Calculated properties

crystal & space group & system & method & result & experimental value \\
\hline
Bi2Te2Se & - & sheet & GGA-PBE & cell parameter a 4.349 Å; b 7.536 Å; mean NN distance 3.042 Å; distance between the outermost atomic planes 7.434 Å; average distance d_avg from Bi to the 6 nearest atoms 3.132 Å & - \\
InGa3P3As & P3m1, #156 & - & GGA-PBE & cell parameter a 4.003 Å; c lattice constant 13.22 Å & - \\
Ti2CoAl3 & Pmm2 & Ga substituting for Al (site 5 of 6), 8.33% Ga & GGA-PBEsol & cell parameter a 3.825 Å; b 3.911 Å; c lattice constant 11.54 Å; ⟨d⟩ from the doped site to its 12 NNs 2.664 Å; relative variation of the volume per atom -0.312 % & - \\
SrAg2Sn2 & I4/mmm, #139 & - & LDA & cell parameter a 4.610 Å; c lattice constant 11.30 Å & a = 4.67, c = 11.73 Å (diffraction) \\
Sc7InN8 & P2/m, #10 & - & GGA-PBE & cell parameter a 5.555 Å; b 3.211 Å; c lattice constant 10.62 Å; angle between the a and c axes of the conventional cell 99.83 degrees & - \\
IrCo3Si4 & R3, #146 & - & r²SCAN & cell parameter a 6.339 Å; c lattice constant 7.794 Å & - \\
ZrTi2N3 & Immm, #71 & - & GGA-PBE & cell parameter a 3.094 Å; b 4.392 Å; c lattice constant 9.292 Å; mass density 6.022 g cm⁻³; mean NN distance 2.142 Å; shortest nearest-neighbor distance 2.115 Å & - \\
Sn2S3Se & Pmc2_1, #26 & P at the Se position (P_Se), on 1 of 4 sublattice sites & PBE+D3(BJ) & cell parameter a 3.696 Å; b 6.459 Å; c lattice constant 11.52 Å; ⟨d⟩ from the doped site to its 3 NNs 2.602 Å; relative variation of the volume per atom -2.252 % & - \\
C38-type MnAlGe & - & - & GGA-PBEsol & cell parameter a 3.849 Å; c lattice constant 5.825 Å; mass density 5.949 g cm⁻³; mean NN distance 2.506 Å; shortest nearest-neighbor distance 2.500 Å & a = 3.91, c = 5.943 Å (tetragonal, X-ray diffraction), density = 5.65 g/cm³ (tetragonal) \\
GaScO3 & R32, #155 & - & GGA-PBEsol & cell parameter a 5.154 Å; c lattice constant 13.93 Å & - \\
Pb2STe & R-3m & Bi substituting for Te, 1 in 7 & GGA-PBEsol & cell parameter a 4.359 Å; c lattice constant 21.36 Å; ⟨d⟩ from the doped site to its 6 NNs 3.188 Å; relative variation of the volume per atom -0.087 % & - \\
Tl3TaSe4 & I-43m, #217 & - & GGA-PBE & cell parameter a 8.067 Å; mass density 7.021 g cm⁻³; mean NN distance 2.747 Å; average distance d_avg from Ta to the 4 nearest atoms 2.418 Å & - \\
W2CTa & R-3m & In substituting for Ta, 1 in 7 & r²SCAN & cell parameter a 3.036 Å; c lattice constant 21.13 Å; ⟨d⟩ from the doped site to its 12 NNs 2.980 Å; relative variation of the volume per atom 0.100 % & - \\
WO3 & Pmmn, #59 & Ta at the W position (Ta_W), biaxial ε_∥ = -1% on (100), doping level 1/8 & GGA-PBEsol & cell parameter a 5.284 Å; b 5.401 Å; c lattice constant 3.875 Å; ⟨d⟩ from the doped site to its 6 NNs 1.961 Å; relative variation of the volume per atom 0.864 % & - \\
CuHg3S4 & Pmm2 & Ga substituting for Hg (site 2 of 2), 8.33% Ga & GGA-PBEsol & cell parameter a 3.957 Å; b 8.025 Å; c lattice constant 5.693 Å; ⟨d⟩ from the doped site to its 4 NNs 2.313 Å; relative variation of the volume per atom -1.145 % & - \\
MoSeS & Pm, #6 & - & PBE+D3(BJ) & cell parameter a 5.564 Å; b 3.218 Å; c lattice constant 6.473 Å; mass density 6.214 g cm⁻³; mean NN distance 2.440 Å; angle between the a and c axes of the conventional cell 107.4 degrees & - \\
YAuZn4 & P6/mmm, #191 & Ag at the Au position (Ag_Au), Ag doping level: 16.7% & GGA-PBE & cell parameter a 4.411 Å; c lattice constant 6.357 Å; ⟨d⟩ from the doped site to its 14 NNs 2.958 Å; relative variation of the volume per atom 0.278 % & - \\
AgAlSSe & Cc, #9 & Si at the Al position (Si_Al), Si doping level: 12.5% & GGA-PBE & cell parameter a 8.309 Å; b 8.363 Å; c lattice constant 6.754 Å; ⟨d⟩ from the doped site to its 4 NNs 2.372 Å; relative variation of the volume per atom 0.578 % & - \\
bridgmanite (MgSiO3) & Pnma, #62 & - & GGA-PBEsol & cell parameter a 4.944 Å; b 6.917 Å; c lattice constant 4.789 Å & a = 4.932, b = 6.899, c = 4.775 Å (diffraction, on the paper's own axes) \\
wurtzite ZnTe & P63mc & Mn substituting for Zn, 1 in 18 & GGA-PBEsol & cell parameter a 4.289 Å; c lattice constant 7.055 Å; ⟨d⟩ from the doped site to its 4 NNs 2.662 Å; relative variation of the volume per atom 0.408 % & - \\
SiC2 & P-3m1, #164 & - & GGA-PBEsol & cell parameter a 2.914 Å; c lattice constant 7.423 Å; mass density 3.170 g cm⁻³; mean NN distance 1.631 Å; shortest nearest-neighbor distance 1.531 Å & - \\
W2MoSi6 & Fmmm & In substituting for Si (next to 3 Mo, 5 Si and 2 W), 1 in 18 & r²SCAN & cell parameter a 4.566 Å; b 7.911 Å; c lattice constant 13.71 Å; ⟨d⟩ from the doped site to its 10 NNs 2.704 Å; relative variation of the volume per atom 2.548 % & - \\
Sc3Ta3Al2N2 & Amm2, #38 & In at the Al position (In_Al) (11-fold site), on 1 of 6 sublattice sites & GGA-PBEsol & cell parameter a 8.648 Å; b 3.244 Å; c lattice constant 11.05 Å; ⟨d⟩ from the doped site to its 11 NNs 2.990 Å; relative variation of the volume per atom 0.886 % & - \\
Rh2Co7Ag3 & P3m1, #156 & Al at the Co position (Al_Co) (site 7 of 7), Al doping level: 4.76% & GGA-PBEsol & cell parameter a 2.630 Å; c lattice constant 25.47 Å; ⟨d⟩ from the doped site to its 12 NNs 2.649 Å; relative variation of the volume per atom 0.547 % & - \\